Simulation summary

| crystal | space group | system | functional | remark | result | measured |
|---|---|---|---|---|---|---|
| ScIn2AlO6 | #146 | - | MACE-MPA-0+D3(BJ) (machine-learned potential) | - | energy of formation -2.61 eV per atom | - |
| LaAsTe | #62 | - | GGA-PBE | - | volume 28.8 Å³ per atom | volume = 28.05 Å³/atom (153 K, diffraction) |
| Ni4AgPdSn2 | #160 | - | PET-OMat-S (machine-learned potential) | - | volume 14.7 Å³ per atom | - |
| SnGe | I-4m2 | - | GGA-PBE | doubtful: it includes the strain energy of another functional's geometry | energy of formation 0.18 eV per atom | - |
| NaCl-type AgCl | - | uniaxial [110] strain of +1.5%, laterally clamped | rSCAN | - | calculated smallest direct gap 3.607 eV | unstrained AgCl (Fm-3m): smallest direct gap = 5.15 eV |
| Bi2FeAlO6 | #12 | - | HSE03 | doubtful: the k-mesh, or the interpolation on it, may be too coarse | net moment 0.19 μB per atom | - |
| ordered Ge0.75Si0.25 | #160 | - | rev-vdW-DF2 | - | energy of formation 0.02 eV per atom | - |
| cubic Sr2Si | - | - | SevenNet-l3i5 (machine-learned potential) | - | energy of formation -0.33 eV per atom | Sr2Si (Pnma): formation enthalpy = -119.1 kJ/mol (powder, 298 K, Knudsen effusion mass spectrometry and weight loss) |